Simulation summary

## Cr2S3Se in P3m1, +0.5% biaxial strain in the (0001) plane
r²SCAN+D3(BJ) results
cell volume per atom: 17.0 Å³/atom

## Ca2MgAsN in P4/mmm
SOGGA results
cell volume per atom: 18.8 Å³/atom

## zinc-blende TaC
mBEEF results
cell volume per atom: 13.7 Å³/atom
experiment: TaC (Fm-3m): volume = 11.04 Å³/atom (diffraction)

## orthorhombic Ag4PbCaGe2S8 in P222
PET-OMAD-S (machine-learned potential) results
cell volume per atom: 21.2 Å³/atom

## orthorhombic ZnCo2Hf2 in Immm
SevenNet-l3i5 (machine-learned potential) results
cell volume per atom: 15.6 Å³/atom

## A15 V3Pb in Pm-3n
HSE06 hybrid DFT results
cell volume per atom: 15.3 Å³/atom
experiment: volume = 15.04 Å³/atom (diffraction)

## monoclinic CuScS2O8 in C2/m
r2SCAN meta-GGA results
cell volume per atom: 14.1 Å³/atom

## monoclinic KHSe in P2_1/m
r2SCAN meta-GGA results
remark: doubtful: it relaxed to a cell whose proportions differ from the given one's by over 8%
cell volume per atom: 25.7 Å³/atom

## rhombohedral AlY3O6 in R3, under 9 GPa pressure
PET-MAD-S 1.6 (machine-learned potential) results
cell volume per atom: 12.0 Å³/atom

## triclinic C16H16N2S4 in P-1, under 2 GPa pressure
r²SCAN+D3(BJ) results
cell volume per atom: 9.4 Å³/atom

## orthorhombic Si2C3 in Imma, (010) biaxial strain, ε = +1.6%
HSE06+D3(BJ) results
cell volume per atom: 10.6 Å³/atom

## orthorhombic Zr3GeAs in Cmcm
PET-OMAD-S (machine-learned potential) results
cell volume per atom: 20.6 Å³/atom

## orthorhombic GaAlCoLa in Cmc2_1
PET-OMat-S (machine-learned potential) results
cell volume per atom: 19.1 Å³/atom

## MgAgZn2Te4 in Ama2
PET-MAD-S 1.6 (machine-learned potential) results
cell volume per atom: 30.4 Å³/atom

## AlMo5W3 in Imm2
EAM (force field) results
cell volume per atom: 16.0 Å³/atom

## L12 Pd3Cr
MACE-MPA-0 (machine-learned potential) results
cell volume per atom: 15.1 Å³/atom

## rhombohedral GaPd6Ba2As in R-3m
HSE12s+SOC results
cell volume per atom: 22.1 Å³/atom

## tetragonal NiFe4Ti5 in P4/mmm
HSE06 hybrid DFT results
cell volume per atom: 12.7 Å³/atom

## Be3HgZn3S7 in R3m
SevenNet-0 (machine-learned potential) results
cell volume per atom: 18.6 Å³/atom

## Sr4Sb2O in I4mm
SevenNet-l3i5 (machine-learned potential) results
cell volume per atom: 31.2 Å³/atom

## tetragonal W5Ta4Hf in P4/mmm
r2SCAN meta-GGA results
cell volume per atom: 17.1 Å³/atom

## tetragonal Sn2Cu2Ce in I4/mmm
GGA-PBEsol results
cell volume per atom: 20.5 Å³/atom

## cubic Ru2Pu in Fd-3m
GGA-PBEsol results
cell volume per atom: 16.9 Å³/atom
experiment: volume = 17.38 Å³/atom (diffraction)

## orthorhombic SnAu4GeSb2 in Cmmm
GGA-PBEsol results
cell volume per atom: 21.7 Å³/atom

## tetragonal In2Cu2NiRhZr2 in P-4m2
PET-OMat-S (machine-learned potential) results
cell volume per atom: 16.6 Å³/atom

## orthorhombic B3AlN4 in Amm2
DFT-LDA results
cell volume per atom: 6.8 Å³/atom

## rhombohedral GaRuF6 in R-3
r²SCAN+D3(BJ) results
cell volume per atom: 11.7 Å³/atom

## tetragonal Pd2Co3Fe3 in P4mm
GGA-PBEsol results
cell volume per atom: 11.9 Å³/atom

## cubic FeMnNbZr in F-43m
HSE06 hybrid DFT results
cell volume per atom: 14.8 Å³/atom

## trigonal Ta2Na2Se3S in P3m1, (0001) biaxial strain, ε = +2%
SevenNet-l3i5 (machine-learned potential) results
cell volume per atom: 20.8 Å³/atom

## Pb2Ti4O9F2 in C2/m, +1% biaxial strain in the (010) plane
PET-OMat-S (machine-learned potential) results
cell volume per atom: 13.1 Å³/atom

## tetragonal AlLuZnSe4 in I-4
BEEF-vdW results
cell volume per atom: 28.7 Å³/atom